First-principles data

## WNi$_{2}$ in Immm, no. 71
DFT (LDA) results
D$_{calc}$: 14.24 g/cc
E$_{compound}$ − E$_{competing}$ phases: 18 meV/atom
D(E$_{F}$): 0.60 per eV per atom

## ThPb in I4$_{1}$/amd, no. 141, (001) surface plane
DFT (r2SCAN) results
r²SCAN adsorption energy E$_{ads}$ of molecularly adsorbed NH$_{3}$: -0.96 eV

## Y$_{3}$Zn$_{4}$Al$_{7}$ in C2/m, no. 12
DFT (r2SCAN) results
total magnetic moment per atom: 0.0 μB per atom

## LiBiSn$_{3}$Te$_{5}$ in R3m, no. 160
r²SCAN+rVV10 results
shear modulus: 21 GPa
Young modulus: 52 GPa

## Ta4N5 in I4/m
DFT (r2SCAN) results
total magnetic moment per atom: 0.0 μB per atom

## α-SrSiO3 in C2/c, interstitial H
r²SCAN, against HSE06's band edges results
donor CTL below the CB minimum: 2.16 eV
depth of the deepest CTL from the closest band edge: 2.16 eV
acceptor energy level E$_{A}$ measured from the top of the valence band: 4.26 eV
formation energy of H_i⁺ at the VBM relative to H$_{2}$ gas: -2.09 eV

## Sr2HoSbO6 in Fm-3m
DFT (r2SCAN) results
D$_{calc}$: 6.51 g/cc
E$_{compound}$ − E$_{competing}$ phases: 44 meV/atom
observed: Sr2HoSbO6 (tetragonal): density = 6.69 g/cm³

## AgMg$_{15}$Si$_{16}$O$_{48}$ in Cmm2, no. 35, (010) surface plane
DFT (r2SCAN) results
E$_{surf}$: 0.8 J m⁻²

## AgSbSO2F6 in P21/c
hybrid DFT (HSE06) results
calculated lowest direct bandgap: 4.29 eV

## Ge₂Pd₂Sm in I4/mmm, No. 139
DFT (r2SCAN) results
D$_{calc}$: 9.10 g/cc
E$_{compound}$ − E$_{competing}$ phases: -41 meV/atom
D(E$_{F}$): 0.48 per eV per atom

## GeSe$_{2}$ in P4$_{2}$/nmc, no. 137
hybrid DFT (HSE06) results
calculated lowest direct bandgap: 1.21 eV
observed: GeSe2 (P21/c): band gap = 2.5 eV (crystalline)

## N$_{2}$SeS$_{2}$O$_{2}$ in C2/c, no. 15, (201) surface plane
r²SCAN+rVV10 results
E$_{surf}$: 0.2 J m⁻²

## CuSnPSe in R3m, no. 160
r²SCAN+rVV10 results
shear modulus: 31 GPa
Young modulus: 81 GPa

## ordered Cd$_{0.5}$Zn$_{0.5}$Te in I$\bar{4}$2d, no. 122, substitutional Na impurity at the Zn site
a hydrogen-like model (on r²SCAN+rVV10's band mass) results
remark: a hydrogen-like estimate
acceptor energy level E$_{A}$ measured from the top of the valence band: 0.05 eV
depth of the deepest CTL from the closest band edge: 0.05 eV

## ordered Mg$_{0.5}$Cd$_{0.5}$Te$_{0.1875}$Se$_{0.75}$S$_{0.0625}$ in C2, no. 5
HSEsol results
V/N: 28 A^3/atom

## Zn4SeS3 in I-42m, (102) surface
DFT (r2SCAN) results
ionization energy: 6.2 eV

## AgPSe in Pnma, no. 62, (100) surface plane
the study of adsorption in HSE06+D4 (starting from r²SCAN's structures) results
oxygen adsorption energy E$_{ads}$ at the HSE06-D4 level: 0.65 eV
sulfur adsorption energy E$_{ads}$ at the HSE06-D4 level: 0.34 eV
HSE06-D4 adsorption energy of O relative to that of S: 0.315 eV

## TiP-type HfP
DFT (r2SCAN) results
compression modulus: 153 GPa

## MoCrP$_{2}$ in P6$_{3}$/mmc, no. 194
DFT (r2SCAN) results
heat of formation: -0.6 eV/atom

## BaRu$_{2}$Ga$_{2}$B in P4/mmm, no. 123, (001) surface plane
DFT (r2SCAN) results
r²SCAN adsorption energy E$_{ads}$ of molecularly adsorbed H$_{2}$O: -0.72 eV

## BaMn$_{23}$F$_{48}$ in P1, no. 1
r²SCAN+U results
shear modulus: 24 GPa
Young modulus: 64 GPa

## Ti5VRh6 in Immm, (123) surface
DFT (r2SCAN) results
WF: 4.3 eV

## CaAl$_{2}$Se$_{2}$S$_{2}$ in Fddd, no. 70
an estimate of Ce³⁺'s light (r²SCAN+U ΔSCF and a learned potential's force constants, scaled to measurement) results
estimated Ce³⁺ 5d→4f emission energy: 2.85 eV

## cubic antiperovskite Ca$_{3}$SnO
DFT (r2SCAN) results
remark: with most of the surface rearranged
proportion of the equilibrium crystal habit covered by {001} faces: 5 %

## Y5TeSe4 in R-3m
r²SCAN+rVV10 results
total magnetic moment per atom: 0.0 μB per atom

## Er$_{2}$OsCd in P4/mmm, no. 123
r²SCAN+rVV10 results
compression modulus: 88 GPa

## Zr7RuMo8O32 in I-42m
r²SCAN+U results
compression modulus: 273 GPa

## Y$_{4}$Al$_{2}$O$_{9}$ in P2$_{1}$/c, no. 14
DFT (r2SCAN) results
ε$_{STH}$ − ε$_{VBM}$: 2.46 eV
hole self-trapping energy: 0.979 eV

## CdZn$_{2}$O$_{3}$ in Cc, no. 9
hybrid DFT (HSE06) results
total magnetic moment per atom: 0.0 μB per atom

## gamma-Li$_{2}$BeSiO$_{4}$
r²SCAN+rVV10 results
electron density-of-states effective mass: 0.57 mₑ
hole density-of-states effective mass: 2.54 mₑ
minimum energy separation to the next conduction band for states near the CBM: 2.69 eV
m*$_{e}$ along the lightest axis: 0.57 mₑ
maximum directional electron effective mass: 0.59 mₑ
energy separation between the CBM and the opposite-spin conduction band edge: 0.00 eV

## BaGa$_{2}$As$_{2}$ in P2$_{1}$/c, no. 14
DD-r²SCANH with spin-orbit coupling results
calculated band gap: 1.8 eV

## ZrSnSe$_{4}$ in P2/m, no. 10
r²SCAN+rVV10 results
D$_{calc}$: 5.57 g/cc
E$_{compound}$ − E$_{competing}$ phases: 62 meV/atom
cohesive energy of the solid: 4.32 eV/atom
D(E$_{F}$): 0.13 per eV per atom